Crystal & Space group & measured & Functional & Formation energy from the elements [eV per atom] \\
\hline
GdPd3 & Pm-3m & formation enthalpy -319 kJ/mol (powder, direct synthesis calorimetry) & LAK & -0.8 \\